DFT results

When the (100) surface of LuBiO4 in P21/c (7.6 Å film) is calculated with r2SCAN, the electron affinity is 4.9 eV.
When Cu substituting for Pt in Hf6PtSn in Pm-3 (1 in 4) is calculated with HSE06, the substitution energy is 2.8 eV.
When the (101) surface of SrCa2Au3 in P4/mmm (6.9 Å film) is calculated with MS-B86bl, the work function is 3.0 eV.
When a (001)-cut slab of intermetallic NbV$_2$Ga$_2$ (about 10 Å thick ({110} on the underlying tetragonal axes), with W for the outermost V) is calculated with r2SCAN, the work function is 4.5 eV.
We ran rVV10 on a nanosheet of trigonal lithium rhenium bromide (Li$_2$ReBr$_6$) in P$\bar{3}$1m (1 layer) (remark: not the ground state) and found that its electron affinity is 5.3 eV.
We ran OFR2 on a neutral C vacancy defect (site 4 of 5) in rhombohedral hafnium niobium tungsten carbide (HfNb$_3$WC$_5$) in R3m (40-atom cell) and found that its density of states within about 0.4 eV of the Fermi level is 0.334 states/eV per atom.
We ran r2SCAN on the neutral Ba self-interstitial in monoclinic intermetallic Ba$_2$Sr$_3$Ca$_4$ in C2/m (36-atom cell) and found that its largest shift of a host atom is 3.714 Å.
We ran SG4 on the (001) surface plane of tetragonal yttrium rhenium silicide (YRe$_4$Si$_2$) in P4$_2$/mnm (4.1 Å film) and found that its work function is 4.3 eV.
We ran HSE06 on Zr at the Pb position in rock-salt lead selenide in Fm$\bar{3}$m (1 in 16) (remark: doubtful: the moment doesn't fit the electron count, so bands are partly filled on this k-mesh) and found that its calculated widest gap near the Fermi level is 1.085 eV, its calculated gap between filled and empty levels is 0.000 eV, its net spin moment of the cell is 1 μB and its largest spin moment on one atom is 0.147 μB. Measurements on undoped PbSe (Fm-3m) find a band gap of 0.27 eV (powder, diffuse reflectance).
When the (010) orthorhombic Al1 As1 Ga1 Sb1 surface in Pmc2$_1$ (14.4 Å film) is calculated with TASK, the calculated smallest direct gap is 0.991 eV.
We ran PBEsol on ScRu2As2 in Fmmm and found that its density of states within about 0.4 eV of the Fermi level is 0.457 states/eV per atom.
When a (010)-cut slab of titanium orthosilicate (TiSiO$_4$) (about 9 Å thick (on the ordered crystal's own axes), with S for the outermost O) is calculated with HSE06, the ionization potential is 7.1 eV.